Y3InC (Pm-3m) (+1.2% biaxial strain in the (110) plane) was studied in r2SCAN meta-GGA, where its density equals 5.388 g/cm³, its mean distance to the nearest neighbour equals 2.671 Å, its shortest distance from In to its first shell of neighbours equals 3.461 Å, its longest distance from In to its first shell of neighbours equals 3.520 Å and its strain normal to the (110) plane equals -0.484 %. Al2InGaO6 (R3) (+0.8% uniaxial strain along [11-20]) was studied in PET-OMAD-S+D3(BJ) (machine-learned potential), where its energy relative to the unstrained cell equals 0.578 meV/atom and its uniaxial stress, positive in tension equals 2.446 GPa. In (P6/mmm) was studied in DFT-LDA, where its density of states within about 0.2 eV of the Fermi level equals 0.554 states/eV per atom and its mean Fermi velocity equals 13.36 10⁵ m/s. Within DFT (PBEsol), beta-beryllium oxide (-1% (001) biaxial strain) is found to have a lattice constant a of 4.568 Å, a lattice constant c of 2.705 Å, a density of 2.944 g/cm³, a mean distance to the nearest neighbour of 1.614 Å, a shortest distance from O to its first shell of neighbours of 1.614 Å and a longest distance from O to its first shell of neighbours of 1.662 Å. Experimentally, unstrained BeO (P42/mnm) has a = 4.75, c = 2.47 Å (diffraction). Experimentally, unstrained BeO (beta, tetragonal, P42/mnm) has a density of 2.69 g/cm³. Within MACE-MPA-0 (machine-learned potential), an ultrathin sheet of ZrTiSn$_2$S$_8$ (ε$_{biax}$ = +1.5% in plane) is found to have an energy relative to the unstrained cell of 4.589 meV/atom and a mean in-plane stress, positive in tension of 1.214 N/m. LaYGa$_2$O$_6$ (P4/mmm) was studied in DFT (PBEsol) (remark: doubtful), where its hole mass (harmonic mean over directions) equals 1.665 m_e. Within HSE06+D3(BJ), beta-tin nitride is found to have a theoretical smallest direct gap of 1.428 eV. As measured, Sn3N4 (γ, spinel, Fd-3m) has a band gap of 1.55 eV. ScIn2AlO6 (Cm) (-2% biaxial strain in the (010) plane) was studied in DFT-LDA, where its theoretical smallest direct gap equals 2.684 eV.